Simulation summary

We ran r2SCAN50 on cubic perovskite RbTaO3 and found that its theoretical min. direct gap is 7.032 eV. When Cl6 La1 Rb3 (space group C2/m, No. 12) is calculated with HSE06, the theoretical min. direct gap is 6.457 eV. We ran LDA+SOC on Mg1 Se5 Sn4 (space group R-3m, No. 166) (+1% isotropic strain within the (0001) plane) (remark: doubtful: the gap is so narrow that the bands may be crossed or inverted) and found that its theoretical min. direct gap is 0.169 eV. When Ca1 Cs2 S1 Se3 Zn2 (space group Cm, No. 8) (at the lattice parameters of Cs2SrZn2Se3S) is calculated with HSE06, the theoretical min. direct gap is 2.841 eV. We ran HSE06 on Ba2 F6 Zn1 (space group P-3m1, No. 164) and found that its theoretical min. direct gap is 8.177 eV. When Si5 Sn1 (space group I-4m2, No. 119) is calculated with r²SCAN, the theoretical min. direct gap is 0.474 eV. When Ca2MgSe3 (space group Immm) is calculated with WC, the theoretical min. direct gap is 2.346 eV. We ran HSE06 on Cs3TaS2Po2 (space group Fmm2) and found that its theoretical min. direct gap is 2.427 eV. When Be1 Mg1 P4 Si2 (space group I-4, No. 82) is calculated with r²SCAN, the theoretical min. direct gap is 1.575 eV. When NaAlS2 (space group R3m) is calculated with WC, the theoretical min. direct gap is 2.971 eV. When unstrained Be1 Te1 (zinc blende, F-43m) is measured, the smallest direct gap is 4.1 eV (300 K, optical reflection). When Be1 Te1 (space group F-43m, No. 216) (+3.38% [110]/[001] shear strain) is calculated with PBEsol+SOC, the theoretical min. direct gap is 2.911 eV. We ran DD-r2SCANH on Al1 As2 Ga2 P1 (space group I-4m2, No. 119) (-0.8% isotropic strain within the (001) plane) and found that its theoretical min. direct gap is 2.321 eV. When unstrained MgTe (F-43m) is measured, the band gap is 3.6 eV. We ran evGW0@r2SCAN on NiAs-type MgTe (space group P63/mmc) (+1% biaxial strain in the (0001) plane) and found that its theoretical min. direct gap is 3.106 eV. We ran SCAN+rVV10 on Ca1 Cd1 Na1 Sb1 (space group F-43m, No. 216) and found that its theoretical min. direct gap is 0.209 eV. When NaIn2ClBr2 (space group I4/mmm) is calculated with GW (G₀W₀@r2SCAN), the theoretical min. direct gap is 3.061 eV. When Cd1 In2 O6 Sn1 (space group R3, No. 146) is calculated with RS-DDH, the theoretical min. direct gap is 3.116 eV. When Sn3O4 (space group P21/c) (+1.2% biaxial strain in the (100) plane) is calculated with HSE06, the theoretical min. direct gap is 2.875 eV. We ran PBEsol on As4 Ba3 Cd2 Cu2 (space group P-3m1, No. 164) (remark: doubtful: the gap is so narrow that the bands may be crossed or inverted) and found that its theoretical min. direct gap is 0.251 eV. When Pb1 S2 Sn1 (space group Amm2, No. 38) is calculated with HSE06, the theoretical min. direct gap is 1.333 eV. We ran DD-RSH-CAM on Ag1 I6 La1 Na2 (space group R3, No. 146) (at the lattice parameters of KNa2LaI6) and found that its theoretical min. direct gap is 5.426 eV. We ran PBEsol on ZnHfO3 (space group Amm2) and found that its theoretical min. direct gap is 2.832 eV. We ran HSE06 on Cd1 I6 Sn2 (space group C2/m, No. 12) (-0.5% strain applied along the [100] axis) and found that its theoretical min. direct gap is 2.553 eV. We ran r²SCAN on ordered Rb0.5Li0.5Br (space group Immm, No. 71) (pressure: 1.5 GPa) and found that its theoretical min. direct gap is 5.014 eV. Measurements on O2 Te1 (alpha-O2 Te1 (paratellurite), P41212) find a smallest direct gap of 3.79 eV (powder, diffuse reflectance spectroscopy). We ran LDA on O2 Te1 (space group Fdd2, No. 43) (remark: doubtful: the k-points may have missed a band edge, or a crossing of bands) and found that its theoretical min. direct gap is 3.866 eV. We ran HSE06 on ordered Sr0.8Ba0.2Te (space group I4/mmm, No. 139) and found that its theoretical min. direct gap is 2.419 eV. We ran HSE06 on Ag1 Cu1 Fr2 S4 Ti1 (space group C222, No. 21) (-2% strain applied along the [010] axis) and found that its theoretical min. direct gap is 3.176 eV. Experiment gives LaSeF (P4/nmm) a band gap of 2.3 eV (powder, diffuse reflectance). When tetragonal LaSeF is calculated with PBEsol, the theoretical min. direct gap is 1.026 eV. Measurements on NaCl (Fm-3m) find a band gap of 8.97 eV. We ran DD-RSH-CAM on rocksalt NaCl and found that its theoretical min. direct gap is 8.757 eV. We ran AK13 on Na1 Pt2 Se3 (space group R-3m, No. 166) and found that its theoretical min. direct gap is 1.246 eV. We ran PBEsol on Cd3 S2 Se1 (space group P31m, No. 157) and found that its theoretical min. direct gap is 0.837 eV. We ran PBEsol on Zn2SnO4 (space group Cmmm) and found that its theoretical min. direct gap is 0.780 eV. We ran r2SCAN+D3(BJ) on HfZrS4 (space group P-3m1) (+0.75% biaxial strain in the (0001) plane) and found that its theoretical min. direct gap is 1.777 eV.